DFT results

compound; space group; case; functional; remark; result; experiment
BaSrMn2Sn2Sb2; Amm2; -; GGA-PBEsol; -; V/N 26.7 Å³ per atom; -
VAu₅ intermetallic; Amm2; -; HSE; -; computed bandgap 0.00 eV; -
MgSnBr6; R-3; +3% biaxial strain in the (0001) plane, other dimensions held; GGA-PBEsol; doubtful; "average high-frequency dielectric constant 5.094; static refractive index n(0) averaged over directions 2.257"; -
Zr₂CoNi intermetallic; P2₁/m; biaxially strained by +1% in the (001) plane, cell otherwise fixed; SCAN+rVV10; -; computed bandgap 0.00 eV; -
TiTaMnNi; F-43m; on the lattice of TiTaMnIr; PBEsol+DMFT; -; "maximum long-time d-shell magnetic moment in the paramagnetic phase 0.174 Bohr magnetons; largest instantaneous d-electron local moment 1.867 Bohr magnetons; mass enhancement m*/m 1.279"; -
Al3GaP2Bi2; C2; -; GGA-PBEsol; doubtful; ε(0) 16.8; -
cesium hafnium fluoride (Cs₂HfF₆); P3̄m1; -; PET-MAD-S 1.6 (machine-learned potential); -; V/N 19.3 Å³ per atom; volume 19.65 Å³/atom (diffraction)
Al₄GeSnO₁₀; Amm2; -; rigid-ion Morse (force field); -; bulk modulus B 202 GPa; -
calcium magnesium oxide (CaMg₇O₈); P3m1; -; r2SCAN+D3(BJ); -; V/N 12.2 Å³ per atom; -
RhPd₂Sn intermetallic; P4/mmm; -; GGA-PBEsol; -; bulk modulus B 196 GPa; -
hafnium niobium gallium carbide (HfNbGaC); P3̄m1; -; SevenNet-l3i5 (machine-learned potential); -; "arithmetic mean of the Voigt and Reuss shear moduli 65.57 GPa; VRH Young's modulus 172.7 GPa; C11 234.2 GPa; C12 111.8 GPa; C13 123.6 GPa; C33 227.5 GPa"; -
scandium indium aluminum nitride (ScIn₂AlN₄); Cmmm; ε_[001] = -2%, uniaxial; GGA-PBEsol; -; V/N 11.1 Å³ per atom; -
magnesium tin oxide (MgSnO₃); P2₁/m; -; rVV10; without LO-TO splitting; highest-frequency Γ mode without LO–TO splitting 707 cm^-1; -
NiCuRh₄La₂B₂; I4/mmm; -; PBEsol+DMFT; -; "maximum long-time d-shell magnetic moment in the paramagnetic phase 0.084 Bohr magnetons; largest instantaneous d-electron local moment 1.206 Bohr magnetons; mass enhancement m*/m 1.123"; -
Cd4Hg2Se4TeS; Cm; -; r²SCAN; -; V/N 29.4 Å³ per atom; -
TlCs₄I₄Cl; I4; -; DD-RSH-CAM; -; computed bandgap 6.13 eV; -
Hg₃Mg₃Se₂S₄; Cm; -; PET-MAD-S 1.6 (machine-learned potential); without LO-TO splitting; highest-frequency Γ mode without LO–TO splitting 350 cm^-1; -
perovskite ScGdO₃; -; ε_[100] = +2%, uniaxial; B1WC; -; magnetic moment per atom 1.40 μB per atom; -
GeSi₁₁; Pmm2; -; GGA-PBEsol; -; V/N 20.3 Å³ per atom; -
Al₄InSb₄P; Cm; -; SevenNet-l3i5 (machine-learned potential); -; V/N 29.2 Å³ per atom; -
TiVTaC3; Imm2; -; r²SCAN; -; formation energy -0.80 eV per atom; -
lanthanum gallium germanide (LaGa₂Ge₂); P3̄m1; -; GGA-PBEsol; -; computed bandgap 0.00 eV; -
HfTiMoCu intermetallic; F4̄3m; -; PET-OMat-S (machine-learned potential); -; bulk modulus B 143 GPa; -
strontium calcium antimonide (SrCa₂Sb₂); P3̄m1; -; r²SCAN; -; θ_D from the mean sound velocity 222.3 K; -
NbFe₂In intermetallic; Fm3̄m; biaxially strained by +2% in the (110) plane; GGA-PBEsol; -; computed bandgap 0.00 eV; -
LiAg3; Pm-3m; on the lattice of PtAg3; HSE; -; computed bandgap 0.00 eV; -
rubidium lead thallium bromide (RbPbTlBr₆); P312; -; GGA-PBEsol; -; V/N 39.5 Å³ per atom; -
ZrAgNi₄ intermetallic; F4̄3m; -; GGA-PBEsol; -; D(E) averaged from about 0.2 eV below to about 0.2 eV above E_F 0.670 states/eV per atom; -
indium aluminum nitride (InAl₂N₃); I4̄m2; +3% strain along [110], no Poisson relaxation; DD-r2SCANH; -; computed bandgap 3.19 eV; -
AgCdBi; C2/m; on the lattice of AgZnBi; r2SCAN+SOC; -; D(E) averaged from about 0.2 eV below to about 0.2 eV above E_F 0.305 states/eV per atom; -
potassium thallium lead chloride (KTlPb₂Cl₆); R3; biaxially strained by +2% in the (101̄0) plane; GGA-PBEsol; -; V/N 33.1 Å³ per atom; -
CsLiCdSe2; I-4m2; -; MACE-MPA-0+D3(BJ) (machine-learned potential); -; "C44 13.65 GPa; ν_H 0.246; aggregate compressional wave velocity V_P 2.975 km/s; transverse acoustic velocity v_T in polycrystalline form 1.725 km/s; θ_D from the mean sound velocity 187.7 K"; -